Computed values

At the PET-OMat-S+D3(BJ) (machine-learned potential) level, rhombohedral Li2HfWO6 in R3, rhombohedral shows an average volume per atom of 11 A^3/atom.

According to PET-MAD-S 1.6 (machine-learned potential), monoclinic Cu2InGaO4 in P2/m, monoclinic (uniaxially strained by -2% along [100]) has an average volume per atom of 12 A^3/atom.

At the DFT-PBE level, trigonal Au2CuGe3 in P-3m1, trigonal ((0001) plane strained biaxially by +0.75%) shows a density of states within about 0.4 eV of the Fermi energy of 0.366 states/eV per atom, an E_strain of 0.778 meV atom⁻¹ and a mean biaxial stress (tension positive) of 0.999 GPa.

At the PBE+D3(BJ) level, monoclinic BiSbNb2Cl16 in C2, monoclinic (uniaxially strained by +3% along [010]) shows a longest Sb–X distance (X = first-shell neighbor) of 2.378 angstrom and a mean transverse strain ε_trans of -0.963 %.

According to WC, tetragonal Mn6AlGaC2 in P4/mmm, tetragonal (same cell size and shape as Mn6InGaC2) has a density of states within about 0.2 eV of the Fermi energy of 0.807 states/eV per atom, a near-EF spin polarization of -31.13 % and a max. atomic spin moment ms of 2.653 μB.

According to DFT-PBEsol, Cd2GaTaBi4 in Pmm2 has an average volume per atom of 34 A^3/atom.

At the DFT-r2SCAN level, rhombohedral Y3AlN4 in R-3m, rhombohedral shows a formation enthalpy of -1.7 eV/atom.

According to DFT-r2SCAN, a sheet of SnAsSe (on the lattice of GeAsSe) has an electron affinity (EA) of 3.6 eV.

According to DFT-PBEsol, wurtzite-derived zinc silicon nitride (uniaxially strained by -0.75% along [100]) has a cell parameter a of 5.201 angstrom, a b lattice parameter of 6.258 angstrom, a length of lattice vector c of 5.034 angstrom, a mass density of 4.925 g cm⁻³, a mean NN distance of 1.813 angstrom and a shortest Zn–neighbor distance in the first coordination shell of 2.023 angstrom. As measured, ZnSiN2 (Pna21) has a = 5.246, b = 6.28, c = 5.022 Å (powder XRD, on the paper's own axes).

According to vdW-DF-cx, m-hafnium oxide ((001) plane strained biaxially by +4.5%) has an effective mass of electrons of 1.39 m₀.

According to DFT-PBEsol, CoPd2Au2Cu in Pm (-1% biaxial strain in the (001) plane) has a density of states within about 0.2 eV of the Fermi energy of 0.976 states/eV per atom, a near-EF spin polarization of -63.07 % and a max. atomic spin moment ms of 1.979 μB.

At the DFT-PBE level, monoclinic Sb4N3F3 in C2/m, monoclinic shows a theoretical smallest valence-to-conduction band gap at the same k-point of 0.338 eV.

At the DFT-PBEsol level, monoclinic Sc5Al2N7 in C2/m, monoclinic ((001) in-plane biaxial strain of -1.5%, no out-of-plane cell relaxation) shows a mean NN distance of 2.117 angstrom, a shortest N–neighbor distance in the first coordination shell of 2.076 angstrom and a longest N–X distance (X = first-shell neighbor) of 2.237 angstrom.

According to PW91, trigonal FePtNi in P3m1, trigonal ((0001) plane strained biaxially by -2%) has an average volume per atom of 13 A^3/atom.

At the DFT-PBE level, a 2D sheet of MoSeTe (remark: doubtful) shows an ionization potential (IP) of 4.8 eV.

According to HSE06@PBE, orthorhombic AlB3N4 in Imm2, orthorhombic (under an applied pressure of 4 GPa) has a theoretical band gap Eg of 3.9 eV.

At the DFT-HSE06 level, orthorhombic Zr3Hf3N8 in Imm2, orthorhombic shows a theoretical smallest valence-to-conduction band gap at the same k-point of 1.922 eV.

According to PET-OMat-S (machine-learned potential), a 2D sheet of FeSe (iron selenide) (biaxial in-plane strain ε = +1.5%) (remark: without LO-TO splitting) has a highest Γ-point phonon frequency of 302 cm⁻¹.

At the DFT-PBE level, phase III sodium sulfate shows an average volume per atom of 13 A^3/atom. In the lab, it shows a volume of 12.57 Å³/atom (diffraction).

According to WC, CuCd2GaSe4 in Cm has a formation enthalpy of -0.4 eV/atom.

According to MACE-MPA-0 (machine-learned potential), monoclinic HfRuTi2O8 in C2/m, monoclinic has a bulk elastic modulus of 204 GPa.

According to PET-OMat-S (machine-learned potential), a 2D sheet of VSnS4 (uniaxial strain of +2% in the sheet plane, transverse to the shortest primitive vector) has an E_strain of 3.018 meV atom⁻¹ and an in-plane uniaxial stress (+ tensile, − compressive) of 1.298 N/m.

At the DFT-r2SCAN level, rhombohedral GaAlO3 in R3c, rhombohedral shows a directional harmonic mean hole mass ⟨1/mh*⟩⁻¹ of 1.496 m₀.

According to PET-OMat-S (machine-learned potential), cubic Ca2TiReO6 in Fm-3m, cubic has an average volume per atom of 12 A^3/atom.